DFT results

At the DFT-r2SCAN level, a V_F^{×} center in potassium germanium fluoride [P-3, trigonal] (pure-element reservoirs, 27-atom supercell) shows a defect formation energy of 5.31 eV.

At the DFT-PBE level, a (110)-oriented surface of B1 hafnium(IV) carbide (6.6 Å slab) shows a density of states within about 0.2 eV of the Fermi level of 0.265 states/eV per atom.

According to PW91, NiSnBr6 [R3] has a mean electron mass of 2.50 m_e.

According to DFT-PBE, a Cd_Ga center in gallium mononitride [P63mc, hexagonal] (+4.5% biaxial strain in the (0001) plane, 1/18 doping) has a substitution energy of 3.16 eV.

According to DFT-PBE, zircon (ZrSiO4) has a volume of 11.2 Å³/atom. Experimentally, it has a volume of 10.94 Å³/atom (diffraction).

At the HSE06@PBE level, wurtzite InP [P63mc] shows a calculated band gap of 1.14 eV. As measured, InP (P63mc) has a band gap of 1.42 eV (nanostructure, 300 K, photoluminescence).

At the DFT-PBE level, a neutral Ge vacancy in La4InSnGe4 [P4/m] (30-atom cell) shows a density of states within about 0.4 eV of the Fermi level of 0.522 states/eV per atom.

According to DFT-PBEsol, Pd3PtSe4S4 [P-1, triclinic] has a density of 6.431 g/cm³, a mean distance to the nearest neighbour of 2.280 Å, a lattice constant a of 5.569 Å, a lattice constant b of 5.650 Å, a lattice constant c of 7.866 Å and a mean distance from Pd to its 4 nearest neighbours of 2.376 Å.

At the DFT-PBE level, the (11-20) surface of InGaNAs [P3m1] (5.6 Å film) shows an electron affinity of 4.56 eV.

At the rev-vdW-DF2 level, GeSb2Se2Te2 [R3m, rhombohedral] shows a lattice constant a of 4.146 Å, a lattice constant c of 40.17 Å, a density of 6.075 g/cm³, a mean distance to the nearest neighbour of 2.883 Å and a mean spacing of the layers of 13.39 Å.

According to DFT-PBE, an As_i^{×} center in GaAl5P2As4 [Cm, monoclinic] (36-site supercell) has a net spin moment of the cell of 0.961 μB and a largest spin moment on one atom of 0.170 μB.

According to DFT-PBE, a (11-20)-oriented surface of O3-sodium cobalt oxide [R-3m, rhombohedral] (5.8 Å slab) (remark: doubtful: so small a gap may close between the k-points) has a calculated band gap of 0.04 eV.

At the DFT-PBE level, Bi substituting for Ca in cotunnite-type CaH2 [Pnma] (1 in 8) (remark: doubtful: it includes the strain energy of another functional's geometry) shows a substitution energy of 4.53 eV.

At the RPBE level, a (111)-oriented surface of 3C-metallic silver (12.0 Å slab) shows a surface energy of 0.55 J/m2. Experimentally, Ag (Fm-3m) has a mean surface energy of 1.14 J/m² (crystal-vapor).

At the DFT-PBE level, InGa3Al2N6 [Cm, monoclinic] shows a mean distance from N to its 4 nearest neighbours of 1.987 Å.

According to DFT-PBE, Hf2TiN3 [Immm] has a density of states within about 0.2 eV of the Fermi level of 0.387 states/eV per atom.

At the DFT-r2SCAN level, Al6PN2As3 [P31m, trigonal] shows an energy of formation of -0.71 eV/atom.

According to PBE+D3, a nanosheet of As2Sb2SeTe5 [Pm, monoclinic] (1L) (remark: doubtful) has an ionization energy of 4.69 eV.

According to DFT-PBE, Sr5Sb2PO12 [P-1, triclinic] has a density of 5.319 g/cm³, a mean distance to the nearest neighbour of 2.030 Å, a lattice constant a of 5.784 Å, a lattice constant b of 5.810 Å, a lattice constant c of 8.405 Å and a mean distance from Sb to its 6 nearest neighbours of 2.158 Å.

According to r²SCAN+D4, an Ag_Cd center in hexagonal cadmium monosulfide (1-in-18 replacement) (remark: doubtful: the moment doesn't fit the electron count, so bands are partly filled on this k-mesh) has a net spin moment of the cell of 0.778 μB and a largest spin moment on one atom of 0.133 μB.

According to DFT-PBEsol, a (001)-oriented surface of diamond cubic elemental silicon [Fd-3m, cubic] (21.7 Å slab, dangling bonds saturated with H) has a calculated band gap of 0.68 eV. Experimentally, bulk Si (diamond structure, Fd-3m) has a band gap of 1.12 eV.

According to DFT-r2SCAN, LaYCl6 [P-6, hexagonal] (remark: doubtful) has a mean electron mass of 4.49 m_e.

According to revPBE+D3(BJ), a nanosheet of gamma-gallium monoselenide [R3m, rhombohedral] (2-layer) has an ionization energy of 5.44 eV. Experiment gives GaSe (phase not stated) an ionisation energy of 5.4 eV.

According to DFT-r2SCAN, Ni3In2Sb2 [C2/m, monoclinic] has a density of states within about 0.2 eV of the Fermi level of 0.388 states/eV per atom.